Compound & Symmetry & Method & Result & observed \\
\hline
monoclinic C12H8FeN4S2 & C2/c & r2SCAN+rVV10 & electron effective mass parallel to the layers 1.2 m_0; DOS effective mass md* of the conduction band 3.3 m_0; conduction band effective density of states Nc at room temperature 1.5e+20 cm^-3; CB1–CB2 separation 0.00 eV; hole effective mass mh* 2.8 m_0; in-plane hole effective mass m*h,∥ 1.9 m_0 & - \\
monoclinic Tl2Se3O9 & P2_1/c & r2SCAN+rVV10 & electron effective mass parallel to the layers 1.5 m_0; DOS effective mass md* of the conduction band 3.0 m_0; conduction band effective density of states Nc at room temperature 1.3e+20 cm^-3; CB1–CB2 separation 0.00 eV; hole effective mass mh* 18 m_0; in-plane hole effective mass m*h,∥ 18 m_0 & - \\
C6H14CuN2O6 & P21 & r2SCAN+rVV10 & electron effective mass parallel to the layers 40 m_0; DOS effective mass md* of the conduction band 18 m_0; conduction band effective density of states Nc at room temperature 1.9e+21 cm^-3; energy separation to the next conduction band of the same spin 2.25 eV; hole effective mass mh* 8.0 m_0; in-plane hole effective mass m*h,∥ 5.3 m_0 & - \\
monoclinic CrSbI6 & C2 & r2SCAN+U+rVV10 & electron effective mass parallel to the layers 2.9 m_0; DOS effective mass md* of the conduction band 1.7 m_0; conduction band effective density of states Nc at room temperature 5.6e+19 cm^-3; energy separation to the next conduction band of the same spin 0.13 eV; absolute energy difference between the majority- and minority-spin conduction band edges 1.59 eV; hole effective mass mh* 1.5 m_0 & - \\
orthorhombic WO8P2 & Pnma & r2SCAN+rVV10 & electron effective mass parallel to the layers 0.95 m_0; DOS effective mass md* of the conduction band 5.0 m_0; conduction band effective density of states Nc at room temperature 2.8e+20 cm^-3; CB1–CB2 separation 0.00 eV; hole effective mass mh* 8.2 m_0; in-plane hole effective mass m*h,∥ 7.9 m_0 & - \\
C12H12BN8O4PbRe & P-1 & r2SCAN+rVV10 & electron effective mass parallel to the layers 34 m_0; DOS effective mass md* of the conduction band 14 m_0; conduction band effective density of states Nc at room temperature 1.3e+21 cm^-3; CB1–CB2 separation 0.00 eV; hole effective mass mh* 6.4 m_0; in-plane hole effective mass m*h,∥ 4.9 m_0 & - \\
monoclinic Mo2KO2F9 & P2/c & r2SCAN+rVV10 & electron effective mass parallel to the layers 14 m_0; DOS effective mass md* of the conduction band 17 m_0; conduction band effective density of states Nc at room temperature 1.7e+21 cm^-3; CB1–CB2 separation 0.00 eV; hole effective mass mh* 15 m_0; in-plane hole effective mass m*h,∥ 13 m_0 & - \\
triclinic C8H8Ag2N4O5S & P-1 & r2SCAN+rVV10 & electron effective mass parallel to the layers 5.3 m_0; DOS effective mass md* of the conduction band 12 m_0; conduction band effective density of states Nc at room temperature 1.1e+21 cm^-3; CB1–CB2 separation 0.00 eV; hole effective mass mh* 16 m_0; in-plane hole effective mass m*h,∥ 13 m_0 & - \\
orthorhombic ordered ZnI0.5Cl1.5 & Pmm2 & r2SCAN+rVV10 & electron effective mass parallel to the layers 0.36 m_0; DOS effective mass md* of the conduction band 0.36 m_0; conduction band effective density of states Nc at room temperature 5.4e+18 cm^-3; CB1–CB2 separation 1.24 eV; hole effective mass mh* 0.78 m_0; in-plane hole effective mass m*h,∥ 0.52 m_0 & - \\
PuP2O6F2 & C2/m & r2SCAN+rVV10 & electron effective mass parallel to the layers 11 m_0; DOS effective mass md* of the conduction band 9.1 m_0; conduction band effective density of states Nc at room temperature 6.9e+20 cm^-3; energy separation to the next conduction band of the same spin 0.25 eV; absolute energy difference between the majority- and minority-spin conduction band edges 0.97 eV; hole effective mass mh* 2.2 m_0 & - \\
monoclinic ZrS3 (zirconium sulfide) & P2_1/m & r2SCAN+rVV10 & electron effective mass parallel to the layers 0.58 m_0; DOS effective mass md* of the conduction band 1.3 m_0; conduction band effective density of states Nc at room temperature 3.7e+19 cm^-3; CB1–CB2 separation 0.40 eV; hole effective mass mh* 0.99 m_0; in-plane hole effective mass m*h,∥ 0.73 m_0 & hole mass = 0.87 m_e (along b, nano-ARPES) \\
triclinic ScPSe3S & P-1 & r2SCAN+rVV10 & electron effective mass parallel to the layers 0.68 m_0; DOS effective mass md* of the conduction band 1.6 m_0; conduction band effective density of states Nc at room temperature 5.3e+19 cm^-3; CB1–CB2 separation 0.58 eV; hole effective mass mh* 1.3 m_0; in-plane hole effective mass m*h,∥ 1.1 m_0 & - \\
orthorhombic BiO4I & Pca2_1 & r2SCAN+rVV10 & electron effective mass parallel to the layers 0.39 m_0; DOS effective mass md* of the conduction band 0.54 m_0; conduction band effective density of states Nc at room temperature 9.9e+18 cm^-3; CB1–CB2 separation 0.24 eV; hole effective mass mh* 4.1 m_0; in-plane hole effective mass m*h,∥ 2.9 m_0 & - \\
PaOCl & C2/m & r2SCAN+rVV10 & electron effective mass parallel to the layers 2.2 m_0; DOS effective mass md* of the conduction band 6.4 m_0; conduction band effective density of states Nc at room temperature 4e+20 cm^-3; energy separation to the next conduction band of the same spin 0.06 eV; hole effective mass mh* 17 m_0; in-plane hole effective mass m*h,∥ 11 m_0 & - \\
triclinic C2H8AgN2O4Re & P-1 & r2SCAN+rVV10 & electron effective mass parallel to the layers 10 m_0; DOS effective mass md* of the conduction band 7.5 m_0; conduction band effective density of states Nc at room temperature 5.1e+20 cm^-3; CB1–CB2 separation 0.02 eV; hole effective mass mh* 1.9 m_0; in-plane hole effective mass m*h,∥ 1.3 m_0 & - \\
NaAg2ICl8 & P2/m & r2SCAN+rVV10 & electron effective mass parallel to the layers 7.5 m_0; DOS effective mass md* of the conduction band 11 m_0; conduction band effective density of states Nc at room temperature 9e+20 cm^-3; energy separation to the next conduction band of the same spin 0.03 eV; hole effective mass mh* 3.6 m_0; in-plane hole effective mass m*h,∥ 3.4 m_0 & - \\
monoclinic MoO2IBr & Cc & r2SCAN+rVV10 & electron effective mass parallel to the layers 0.56 m_0; DOS effective mass md* of the conduction band 2.9 m_0; conduction band effective density of states Nc at room temperature 1.3e+20 cm^-3; CB1–CB2 separation 0.05 eV; hole effective mass mh* 1.0 m_0; in-plane hole effective mass m*h,∥ 1.1 m_0 & - \\
Sn3F8 & P21/c & r2SCAN+rVV10 & electron effective mass parallel to the layers 0.71 m_0; DOS effective mass md* of the conduction band 1.3 m_0; conduction band effective density of states Nc at room temperature 3.6e+19 cm^-3; CB1–CB2 separation 0.27 eV; hole effective mass mh* 3.4 m_0; in-plane hole effective mass m*h,∥ 3.5 m_0 & - \\
triclinic Y[B(OH)4](SO4)·2H2O & P-1 & r2SCAN+rVV10 & electron effective mass parallel to the layers 0.61 m_0; DOS effective mass md* of the conduction band 0.59 m_0; conduction band effective density of states Nc at room temperature 1.1e+19 cm^-3; CB1–CB2 separation 0.44 eV; hole effective mass mh* 6.7 m_0; in-plane hole effective mass m*h,∥ 4.8 m_0 & - \\
triclinic KPuSn2F8 (potassium plutonium tin fluoride) & P-1 & r2SCAN & electron effective mass parallel to the layers 21 m_0; DOS effective mass md* of the conduction band 9.7 m_0; conduction band effective density of states Nc at room temperature 7.6e+20 cm^-3; energy separation to the next conduction band of the same spin 0.33 eV; absolute energy difference between the majority- and minority-spin conduction band edges 0.65 eV; hole DOS mass mdh 32 m_0 & - \\
monoclinic C15H10O6Zn & P2/c & r2SCAN+rVV10 & electron effective mass parallel to the layers 13 m_0; DOS effective mass md* of the conduction band 9.1 m_0; conduction band effective density of states Nc at room temperature 6.9e+20 cm^-3; CB1–CB2 separation 0.03 eV; hole effective mass mh* 7.7 m_0; in-plane hole effective mass m*h,∥ 13 m_0 & - \\
monoclinic CrNpSe4 (chromium neptunium selenide) & P2/m & r2SCAN+rVV10 & electron effective mass parallel to the layers 1.8 m_0; DOS effective mass md* of the conduction band 3.8 m_0; conduction band effective density of states Nc at room temperature 1.9e+20 cm^-3; energy separation to the next conduction band of the same spin 0.10 eV; hole effective mass mh* 3.8 m_0; in-plane hole effective mass m*h,∥ 2.5 m_0 & - \\
LaBi5O9 & Cm & r2SCAN & electron effective mass parallel to the layers 0.81 m_0; DOS effective mass md* of the conduction band 2.4 m_0; conduction band effective density of states Nc at room temperature 9.2e+19 cm^-3; CB1–CB2 separation 1.09 eV; hole effective mass mh* 3.6 m_0; in-plane hole effective mass m*h,∥ 2.4 m_0 & - \\
UO2Cl & Cmcm & r2SCAN+rVV10 & electron effective mass parallel to the layers 12 m_0; DOS effective mass md* of the conduction band 15 m_0; conduction band effective density of states Nc at room temperature 1.4e+21 cm^-3; energy separation to the next conduction band of the same spin 0.17 eV; hole DOS mass mdh 27 m_0; effective DOS Nv (T = 300 K) 3.6e+21 cm^-3 & - \\
monoclinic InIrF6 (indium iridium fluoride) & C2/m & r2SCAN+rVV10 & electron effective mass parallel to the layers 0.75 m_0; DOS effective mass md* of the conduction band 1.0 m_0; conduction band effective density of states Nc at room temperature 2.6e+19 cm^-3; CB1–CB2 separation 0.81 eV; hole effective mass mh* 11 m_0; in-plane hole effective mass m*h,∥ 8.8 m_0 & - \\
PSeS3 & P21/c & r2SCAN+rVV10 & electron effective mass parallel to the layers 0.56 m_0; DOS effective mass md* of the conduction band 1.4 m_0; conduction band effective density of states Nc at room temperature 4.1e+19 cm^-3; CB1–CB2 separation 0.23 eV; hole effective mass mh* 1.9 m_0; in-plane hole effective mass m*h,∥ 2.3 m_0 & - \\
monoclinic Ge2SiAs3 & C2/m & r2SCAN+rVV10 & electron effective mass parallel to the layers 0.32 m_0; DOS effective mass md* of the conduction band 0.79 m_0; conduction band effective density of states Nc at room temperature 1.8e+19 cm^-3; CB1–CB2 separation 0.56 eV; hole effective mass mh* 0.42 m_0; in-plane hole effective mass m*h,∥ 0.66 m_0 & - \\
monoclinic CaN2I2 & C2/m & r2SCAN+rVV10 & electron effective mass parallel to the layers 0.64 m_0; DOS effective mass md* of the conduction band 2.2 m_0; conduction band effective density of states Nc at room temperature 8e+19 cm^-3; CB1–CB2 separation 0.76 eV; hole effective mass mh* 1.3 m_0; in-plane hole effective mass m*h,∥ 0.89 m_0 & - \\
triclinic NaMg2(SO3)2(OH)·H2O & P-1 & r2SCAN+rVV10 & electron effective mass parallel to the layers 3.5 m_0; DOS effective mass md* of the conduction band 5.4 m_0; conduction band effective density of states Nc at room temperature 3.1e+20 cm^-3; CB1–CB2 separation 0.11 eV; hole effective mass mh* 3.4 m_0; in-plane hole effective mass m*h,∥ 4.5 m_0 & - \\
YCl3 & C2/m & r2SCAN+rVV10 & electron effective mass parallel to the layers 1.4 m_0; DOS effective mass md* of the conduction band 2.1 m_0; conduction band effective density of states Nc at room temperature 7.6e+19 cm^-3; CB1–CB2 separation 0.06 eV; hole effective mass mh* 2.0 m_0; in-plane hole effective mass m*h,∥ 5.0 m_0 & - \\
triclinic PbHg2Cl6 (lead mercury chloride) & P-1 & r2SCAN+rVV10 & electron effective mass parallel to the layers 0.85 m_0; DOS effective mass md* of the conduction band 1.2 m_0; conduction band effective density of states Nc at room temperature 3.4e+19 cm^-3; CB1–CB2 separation 0.25 eV; hole effective mass mh* 2.0 m_0; in-plane hole effective mass m*h,∥ 2.0 m_0 & - \\
monoclinic TlCrS2 (thallium chromium sulfide) & P2_1/m & r2SCAN & electron effective mass parallel to the layers 0.41 m_0; DOS effective mass md* of the conduction band 0.58 m_0; conduction band effective density of states Nc at room temperature 1.1e+19 cm^-3; energy separation to the next conduction band of the same spin 0.06 eV; hole effective mass mh* 1.8 m_0; in-plane hole effective mass m*h,∥ 1.4 m_0 & - \\